| Crystal | Symmetry | Case | experimental value | Method | Volume per atom [A^3/atom] |
|---|---|---|---|---|---|
| silver copper gallium selenide AgCuGa2Se4 | I-4, no. 82 | at 4 GPa | - | HSE06 | 22 |
| Sn6STe5 | P-3m1, no. 164 | - | - | PET-OMat-S (machine-learned potential) | 31 |
| potassium sodium rubidium selenide KNaRb2Se2 | P4mm, no. 99 | - | - | SevenNet-l3i5 (machine-learned potential) | 37 |
| Hf2ZrSSe5 | Cm | - | - | MACE-MPA-0+D3(BJ) (machine-learned potential) | 24 |
| Os2B3 | P63/mmc | - | - | LDA | 9 |
| niobium silver chloride Nb2AgCl12 | P-1, no. 2 | - | - | rVV10 | 25 |
| AlB2-type titanium diboride | - | - | volume 8.59 Å³/atom (diffraction) | LDA | 8 |
| rock-salt tantalum carbide | - | - | volume 11.04 Å³/atom (diffraction) | PBEsol | 11 |